Calculations on tetragonal NbLi3S4 (I41/amd, No. 141) with r2SCAN+rVV10 yield a bulk modulus of 49 GPa.

Calculations on orthorhombic VTi2GaO8 (Pmma, No. 51) with r2SCAN+rVV10 yield a formation energy of -2.84 eV/atom.

Calculations on the (110) surface of MgAgAs-type PtTiGe (slab: large) with the study of adsorption in HSE06+D4 (starting from r2SCAN+rVV10's structures) (remark: at this coverage) yield an adsorption energy of CO by HSE06+D4 of -1.97 eV.

Calculations on orthorhombic Au2ZnO4 (Fddd, No. 70) with the study of doping limits (r2SCAN, against HSE06's band edges) yield a p-type doping limit above the valence-band top of 1.00 eV, a n-type doping limit below the conduction-band bottom of 0.37 eV and a lower doping limit of 0.37 eV.

Calculations on orthorhombic NaCuO2 (sodium cuprate(III)) (Cmcm, No. 63) with r2SCAN yield a volume of 12.9 Å³/atom. Measurements on NaCuO2 (C2/m) find a volume of 11.45 Å³/atom (diffraction).

With r2SCAN, we obtain for tetragonal MnKTe2 (I-4m2, No. 119) a bulk modulus of 24 GPa.

Calculations on monoclinic In2Se3 (diindium triselenide) (C2/m, No. 12) (ISPIN = 1) with r2SCAN+rVV10 yield a formation energy of -0.63 eV/atom. Experiment gives In2Se3 (phase not stated) a formation enthalpy of -82 kcal/mol (298 K).

Calculations on the (001) surface of Ti2ReBe (Pmma) (slab: large) with r2SCAN yield an adsorption energy of Cl by r2SCAN of -2.72 eV, an adsorption energy of OH by r2SCAN of -2.49 eV and an adsorption energy of Cl less that of OH by r2SCAN of -0.23 eV.